DFT results

Formula	Symmetry	Case	Method	Volume per atom [Å³/atom]	measured
ordered Ta₀.₅Nb₀.₅S₂	P2/m, monoclinic	-	rev-vdW-DF2	20	-
Ti3Ru	Fm-3m	-	DFT-PBEsol	15	-
Ti₂TaCr	P4/mmm, tetragonal	-	MACE-MPA-0 (machine-learned potential)	16	-
Co2AlSn2	P-3m1	-	r2SCAN+rVV10	16	-
Ti₃Mo₄	I4/mmm, tetragonal	at 5 GPa	DFT-PBEsol	15	-
MgZnS2	P3m1	-	DFT (LDA)	21	-
CuMn₂NbO₆	R3, rhombohedral	-	optPBE-vdW	11	-
Pt₂Ni₃Pb₄	P3m1, trigonal	-1.5% biaxial strain in the (0001) plane	r2SCAN+SOC	19	-
C₄H₅NO₃	P2₁2₁2₁, orthorhombic	at 3 GPa	rVV10	8	C4H5NO3 (P212121) at ambient pressure: volume 9.60 Å³/atom (295 K, diffraction)
Mn₂Hf₃Si₄	C2/m, monoclinic	+1.5% biaxial strain in the (001) plane	DFT-PBEsol	15	-
FeCo3Pt	P21/m	-0.75% biaxial strain in the (001) plane	DFT-PBEsol	12	-
FeCoB₂	Pmc2₁, orthorhombic	-	SevenNet-l3i5 (machine-learned potential)	8	-
Co4ZnIn3	P4/mmm	-	DFT-PBEsol	14	-
MgCd3Zn2O6	Cm	-	DFT-PBEsol	14	-
Cd2Al2SiGeO8F2	C2	-	DFT-r2SCAN	11	-
cubic PbZrO3	Pm-3m	-	MACE-MPA-0 (machine-learned potential)	15	PbZrO3 (Pbam): volume 14.27 Å³/atom (100 K, diffraction)
ZrCr₃Al₂C₂	P3m1, trigonal	-	PET-OMat-S (machine-learned potential)	13	-
Nb₃GaN	Cmcm, orthorhombic	-	DFT-HSE06	14	-
BaNi₄InO₇	F4̄3m, cubic	-	DFT-PBEsol	13	-
Ca₃SeO₆	R3̄, rhombohedral	-	WC	12	-
Bi₈Te₃	R3̄m, rhombohedral	-1% uniaxial strain along [0001]	SevenNet-0+D3(BJ) (machine-learned potential)	34	-
Cd₂SnSiP₄	I4̄, tetragonal	-	DFT-HSE06	23	-
RuSb	Pnma	+0.8% biaxial strain in the (010) plane	DFT-r2SCAN	19	unstrained RuSb (Pnma): volume 18.15 Å³/atom (diffraction)
V₁₁Mo	Immm, orthorhombic	+0.75% uniaxial strain along [010]	DFT-r2SCAN	13	-
ordered SrSn₀.₇₅Si₀.₂₅	Pmm2, orthorhombic	-3% uniaxial strain along [001]	DFT-r2SCAN	33	-
InBiSe₂	C2/c, monoclinic	-	MACE-MPA-0 (machine-learned potential)	29	-
Na₄Au₂I₅Cl	C2/m, monoclinic	-	DFT-HSE06	31	-
monoclinic SrC₂	-	-	DFT-PBEsol	19	volume 19.25 Å³/atom (diffraction)
SrMgAg₂Ga₂	P3̄m1, trigonal	-	DFT-PBEsol	21	-
Ga₇As₆Sb	R3m, rhombohedral	-	SevenNet-0 (machine-learned potential)	25	-
C₃H₆O	P2₁/c, monoclinic	at 6 GPa	MACE-MPA-0+D3(BJ) (machine-learned potential)	7	C3H6O (P21/c) at ambient pressure: volume 8.99 Å³/atom (240 K, diffraction)
CaIn2CdCl6	R3	-	DFT-HSE06	29	-